DFT results

According to SCAN, a 2D slab of ordered Hf₀.₅Zr₀.₂₅Ti₀.₂₅NBr [Fmm2, orthorhombic] (2-layer) (remark: doubtful) has an electron affinity of 5.15 eV. According to r²SCAN, a (110) slab of aluminum arsenide AlAs (film thickness 12.2 Å) has an electron affinity of 4.27 eV. Experimentally, AlAs (F-43m) has an electron affinity of 3.5 eV (approximate value). According to PBEsol, the (010) surface of SiGe2N4 [P21/m] (6.0 Å film) has an electron affinity of 4.88 eV. According to MS2, the (11-20) surface of Si2GeSn [R3m] (6.2 Å film, hydrogen-capped) has an electron affinity of 3.15 eV. At the r2SCAN+D3(BJ)-ATM level, a 2D slab of hafnium zirconium selenide Hf₂ZrSe₆ [P3̄1m, trigonal] (3-layer) shows an electron affinity of 5.08 eV. At the LDA level, a 2D slab of 2H-SnS₂ [P3̄m1, trigonal] (4-layer) shows an electron affinity of 5.53 eV. In the lab, SnS2 (P-3m1) shows an electron affinity of 4.2 eV. At the optB88-vdW level, a 2D slab of ordered Hf₀.₂₅Zr₀.₅Ti₀.₂₅Se₂ [P2/m, monoclinic] (2-layer) shows an electron affinity of 5.52 eV. At the rVV10 level, a 2D slab of orthorhombic GeS (2-layer) shows an electron affinity of 3.54 eV. When GeS (Pnma) is measured, the electron affinity is 4.11 eV (photoemission ionisation energy minus band gap). According to HSE06@PBE, the Si(001) surface (8.2 Å thick hydrogen-passivated film) has an electron affinity of 3.36 eV. At the HSE06@PBE level, the α-LiSiNO(100) surface (film thickness 13.0 Å) shows an electron affinity of 1.89 eV. At the PBE0@PBE level, the ZnSiN₂(112̄0) surface [P3m1, trigonal] (film thickness 7.7 Å) shows an electron affinity of 3.41 eV. According to r2SCAN+D3(BJ), a 2D slab of ordered In₀.₂₅Ga₀.₇₅Se [P2₁/m, monoclinic] (2-layer) has an electron affinity of 4.03 eV. According to r²SCAN, the (110) surface of Pb2MgSeTe2 [I4mm] (9.4 Å film) has an electron affinity of 3.56 eV. At the LDA level, the (100) surface of BAl2As2Sb [Imm2] (5.8 Å film) shows an electron affinity of 5.12 eV. According to PBEsol, the ordered HgS₀.₅Te₀.₅(112̄0) surface [R3m, rhombohedral] (film thickness 6.6 Å) has an electron affinity of 4.42 eV. According to PBE, a (101̄0) slab of aluminum gallium nitride AlGa₅N₆ [P31m, trigonal] (film thickness 4.8 Å) has an electron affinity of 4.25 eV.